First-principles data

Task: estimate the r2SCAN result for trigonal Pt2Ir (P-3m1, no. 164).
Answer: theoretical band-gap energy 0.00 eV

Task: estimate the HSE06 result for In3AlP4 (I-42m).
Answer: theoretical band-gap energy 1.99 eV
Measurements on In3AlP4 (alloy, P63mc) find a band gap of 2.05 eV (nanostructure, 300 K, cathodoluminescence).

Task: estimate the r2SCAN result for rhombohedral InTm2Te (R-3m, no. 166) (remark: 4f levels left out).
Answer: theoretical band-gap energy 0.00 eV

Task: estimate the r²SCAN+rVV10 result for tetragonal LiNaTe (P4/nmm, no. 129).
Answer: theoretical band-gap energy 2.90 eV

Task: estimate the G0W0 with spin-orbit coupling result for orthorhombic InScS3 (Cmc21, no. 36).
Answer: theoretical band-gap energy 3.32 eV

Q: What does HSE06 give for Tl16Hg7WTe16 (Cm)?
A: The theoretical band-gap energy is 0.79 eV.

Q: What does HSE06 give for HgGa4As4S (R3m)?
A: The theoretical band-gap energy is 1.03 eV.

Q: What does HSE06 give for rhombohedral Ga4CdSb4Te (R3m, no. 160)?
A: The theoretical band-gap energy is 0.64 eV.
When Ga4CdSb4Te (alloy, F-43m) is measured, the band gap is 0.8 eV (300 K, handbook value).

Task: estimate the HSE06 result for monoclinic GeS3 (P21/m, no. 11).
Answer: theoretical band-gap energy 1.18 eV
In experiments on GeS3 (amorphous), the optical gap is 2.73 eV.

Task: estimate the HSE06 result for SrCoOSe (P63mc).
Answer: theoretical band-gap energy 3.18 eV

Q: What does an optimally tuned hybrid with spin-orbit coupling give for monoclinic SrP3 (C2/m, no. 12)?
A: The theoretical band-gap energy is 0.99 eV.

Q: What does HSE06 give for monoclinic Nb2SnO6 (C2/c, no. 15)?
A: The theoretical band-gap energy is 2.66 eV.
Experimentally, it has an optical gap of 2.33 eV (roughly, with about 2.45 eV in most powders from a flux, at an unstated temperature, by diffuse reflectance).

Q: What does HSE06 give for triclinic W12RhAl7O48 (P1, no. 1)?
A: The theoretical band-gap energy is 4.11 eV.

Q: What does GW (G0W0 from HSE06) give for orthorhombic Bi2Ag4O5 (Pnna, no. 52) (start: HSE06)?
A: The theoretical band-gap energy is 3.13 eV.

Task: estimate the HSE06 result for monoclinic Cu2GeTeS2 (Cc, no. 9).
Answer: theoretical band-gap energy 0.47 eV

Task: estimate the r2SCAN result for Nb2Co12P7 (P-6).
Answer: theoretical band-gap energy 0.00 eV